Simulation summary

We ran PBEsol on the (001) surface of γ-TiCu (P4/nmm, tetragonal) (film thickness 5.8 Å) and found that its DOS near EF (about ±0.2 eV) is 2.245 states/eV per atom. When a neutral interstitial H atom (H_{i}) in HfZrSe4 (P-3m1, trigonal) (24-site supercell, all Δμ = 0 relative to the elemental phases) is calculated with PET-OMat-S (machine-learned potential) (remark: doubtful: it includes the strain energy of another functional's geometry), the ΔEf is 0.91 eV. When a substitutional C impurity at the P site (CP) in Ga2PAs (Pmn21, orthorhombic) (on 1 of 8 sublattice sites) is calculated with r2SCAN, the theoretical largest spacing between adjacent energy levels near the Fermi level is 1.406 eV and the theoretical energy of the lowest unoccupied state relative to the highest occupied state is 0.000 eV. As measured, undoped Ga2PAs (alloy, F-43m) has a band gap of 2.0 eV (300 K). We ran PBE+D3(BJ) on a substitutional Re impurity at the Mo site (ReMo) (site 3 of 3) in WMo3S7Se (P3m1, trigonal) (x_Re = 11.1%) and found that its unit cell dimension a is 3.164 Å, its c is 24.24 Å, its ⟨dNN⟩ (dopant site, 6-fold coordination) is 2.384 Å and its lattice volume change on a per-atom basis is -0.360 %.